DFT results

When hexagonal LaPt5 (#191) is calculated with AM05 (remark: doubtful), the DOS within ~0.2 eV of EF is 0.631 states/eV per atom.
We ran WC on tetragonal TaZrCu (#107) (remark: doubtful) and found that its average band velocity magnitude at EF is 3.036 10⁵ m/s.
We ran DFT-PBEsol on monoclinic Sn3GeO8 (#3) (+1% uniaxial strain parallel to [010]) and found that its energy difference ΔE with respect to the unstrained lattice is 0.593 meV/atom and its uniaxial stress (tension positive) is 1.896 GPa.
We ran MACE-MPA-0 (machine-learned potential) on rhombohedral InSc3AlN5 (#160) and found that its formation energy from the elements is -1.31 eV per atom.
When CdAl2SnSb4 (Cm) is calculated with DFT-PBE (remark: doubtful: it includes the strain energy of another functional's geometry), the formation energy from the elements is -0.06 eV per atom.
We ran rev-vdW-DF2 on trigonal NbWMo2Se8 (#156) (under biaxial strain of -2% in the (0001) plane) and found that its DOS within ~0.4 eV of EF is 0.241 states/eV per atom.
We ran PW91 on rhombohedral CdBe4S5 (#160) and found that its effective mass of electrons is 0.61 m_e.
We ran DFT-PBE on rhombohedral Li16Ta2N8O (#148) and found that its orientationally averaged effective hole mass (harmonic average) is 2.857 m_e.
When trigonal HfTiVN3 (#156) is calculated with PBE+SOC (remark: doubtful), the DOS within ~0.2 eV of EF is 0.508 states/eV per atom.
We ran DFT-PBEsol on pyrite CoS2 and found that its DOS within ~0.4 eV of EF is 0.576 states/eV per atom, its spin polarization near EF is 23.28 % and its maximum site-projected spin moment is 0.706 μB. Measurements on it find an ordered moment of 0.9 μB (pyrite, for Co, 2 K).
When tetragonal CdZnTiSe4 (#82) is calculated with DFT-PBEsol, the orientationally averaged effective hole mass (harmonic average) is 0.755 m_e.
We ran HSE06@PBE on T1-phase NaNbO3 (#63) and found that its calculated energy band gap is 3.63 eV. Experiment gives NaNbO3 (perovskite, Pbcm) a band gap of 3.3 eV.
We ran DFT (LDA) on B2 AlNi and found that its DOS within ~0.2 eV of EF is 0.404 states/eV per atom and its average band velocity magnitude at EF is 7.439 10⁵ m/s.
We ran DFT (LDA) on InBNP (P-6m2) and found that its lowest ω_opt(Γ) (< 0 if imaginary) is -139.0 cm^-1.
When Cd3SeTe2 (I-4m2) is calculated with DFT-PBE, the calculated direct band gap is 0.589 eV.
When monoclinic Y2HfSiO7 (#8) (at the lattice parameters of Y2HfTiO7) is calculated with DFT-PBE, the calculated energy band gap is 4.58 eV.
We ran GFN1-xTB (tight binding) on rhombohedral SnSi4C5 (#160) (9 GPa) and found that its volume per atom is 11.2 Å³ per atom.
When monoclinic SnC3O8 (#5) is calculated with SevenNet-l3i5+D3(BJ) (machine-learned potential), the compression modulus is 96 GPa.
We ran MACE-MPA-0 (machine-learned potential) on orthorhombic SnSi3O8 (#71) (under biaxial strain of +3% in the (010) plane) and found that its energy difference ΔE with respect to the unstrained lattice is 29.20 meV/atom and its mean in-plane stress (negative in compression) is 15.87 GPa.
When tetragonal Au3Cu2Ag3 (#115) (under biaxial strain of -3% in the (001) plane) is calculated with DFT-PBE, the volume per atom is 16.2 Å³ per atom.
When FeSi-type MnSi is calculated with DFT-PBEsol, the DOS within ~0.2 eV of EF is 0.672 states/eV per atom, the spin polarization near EF is -43.00 % and the maximum site-projected spin moment is 0.957 μB. Experiment gives it an ordered moment of 0.4 μB (B20, for Mn, approximate, helical ordered state).
We ran PBE+D3(BJ) on Mo3ReS8 (Imm2) (at 2 GPa) and found that its distance from rhenium to the furthest atom in its first coordination sphere is 2.399 Å and its volumetric change is -3.406 %.
When NbGe2 (I4/mmm) is calculated with DFT (LDA), the DOS within ~0.2 eV of EF is 0.308 states/eV per atom and the average band velocity magnitude at EF is 6.935 10⁵ m/s.
When tetragonal TaVS5 (#107) (2 GPa) is calculated with DFT-PBEsol, the DOS within ~0.2 eV of EF is 0.552 states/eV per atom.
When tetragonal Rb2Ca2AsSb (#99) (under biaxial strain of +1.5% in the (001) plane) is calculated with DFT-PBEsol (remark: without LO-TO splitting), the maximum zone-center phonon frequency (no LO-TO splitting) is 203 cm^-1.
When rhombohedral Zr4WC5 (#166) is calculated with DFT (LDA), the DOS within ~0.2 eV of EF is 0.245 states/eV per atom.
When TaNbV2Si4 (Pmmm) (at 2.5 GPa) is calculated with PET-OMat-S (machine-learned potential), the volume per atom is 14.3 Å³ per atom.
When tetragonal BaSrTi2O6 (#123) (P4/mmm ordered phase, 67% dissimilar pairs) is calculated with DFT-PBEsol, the lattice parameter a is 3.932 Å, the unit-cell edge length c is 7.853 Å, the crystal density is 5.699 g cm⁻³ and the mean distance to the closest neighbouring atom is 2.126 Å.
When orthorhombic In2AlAsSb2 (#44) is calculated with r2SCAN+rVV10 (remark: doubtful: it includes the strain energy of another functional's geometry), the formation energy from the elements is -0.26 eV per atom.
When HgZnSSe (R3m) (-1.2% uniaxial strain along [0001]) is calculated with DFT-PBEsol (remark: without LO-TO splitting), the maximum zone-center phonon frequency (no LO-TO splitting) is 273 cm^-1.
We ran DFT-PBEsol on cubic CsRbBiTlCl6 (#216) and found that its formation energy from the elements is -1.45 eV per atom.
When tetragonal Ba2CuMoSe6 (#87) is calculated with r2SCAN+rVV10 (remark: doubtful: the average over energy may be far from the value at the Fermi level itself, and can even change the other way), the DOS within ~0.2 eV of EF is 0.444 states/eV per atom.